Computed values

r²SCAN+D4 gives Li2Au3Cl6 [No. 12] (remark: doubtful: the average over energy may be far from the value at the Fermi level itself, and can even change the other way) a near-Fermi-level density of states (DOS, window half-width ≈ 0.4 eV) of 0.350 states/eV per atom.

DFT-PBE gives a freestanding sheet of ordered W0.5Mo0.5S2 (ε_biax = +2% in plane) a mean distance to the closest neighbouring atom of 2.427 Å, a vertical distance between the top and bottom atoms of 3.092 Å, a minimum distance from Mo to its nearest neighbors of 2.430 Å and a longest Mo–X distance (X = first-shell neighbor) of 2.438 Å.

DFT-r2SCAN gives LiLaIn6 [P4/mmm] an enthalpy of formation of -0.37 eV per atom.

PBE+D3(BJ) predicts that In9Al2GaTe3Se9 [No. 157] has a reciprocal of the direction-averaged inverse hole effective mass of 0.164 m0.

DFT-PBEsol predicts that LaScO3 (lanthanum scandate) [No. 156] has a reciprocal of the direction-averaged inverse hole effective mass of 2.002 m0.

PBE+U predicts that Ni11CdO16 [No. 115] has a total magnetic moment per atom of 0.07 μB/atom.

MACE-MPA-0 (machine-learned potential) gives BiSbO4 (bismuth antimonate) [No. 65] an atomic volume of 14.7 Å^3/atom. In experiments on BiSbO4 (C2/c), the volume is 12.86 Å³/atom (293 K, diffraction).

HSE06@PBE gives WSSe [No. 156] (+1.5% uniaxial strain parallel to [11-20]) a calculated E_g (direct) of 1.367 eV. When WSSe (alloy, P63/mmc) is measured, the optical gap is 1.77 eV (1 layer, micro-photoluminescence peak).

SevenNet-l3i5 (machine-learned potential) gives TlAlH4 [C2/c] a bulk modulus B of 27 GPa.

DFT-PBEsol predicts that PtNi2 [No. 164] has an atomic volume of 12.3 Å^3/atom.

DFT-PBEsol predicts that ordered Al0.5In0.5 [No. 123] has a near-Fermi-level density of states (DOS, window half-width ≈ 0.2 eV) of 0.419 states/eV per atom and a mean Fermi speed of 14.69 10⁵ m/s.

PBE+D3(BJ) predicts that NbSSe [No. 156] has a lattice constant a of 3.360 Å, a lattice parameter c of 23.92 Å, a crystal density of 5.793 g/cm³ and a mean distance to the closest neighbouring atom of 2.518 Å.

r²SCAN+D3(BJ) predicts that InBNAs [No. 187] (remark: doubtful) has a reciprocal of the direction-averaged inverse hole effective mass of 0.269 m0.

DFT-PBEsol predicts that ordered Sc0.8In0.2N [No. 12] (+1.6% uniaxial strain parallel to [001]) has a longest In–X distance (X = first-shell neighbor) of 2.322 Å and a ⟨ε_⊥⟩ of -0.303 %.

DFT (LDA) gives Zn2SnGeO6 [R3] (+1.2% biaxial strain in the (0001) plane) an ε_⊥ (normal to the (0001) plane) of -1.030 %.

DFT-PBE predicts that FeCo5 [No. 164] has an atomic volume of 11.0 Å^3/atom.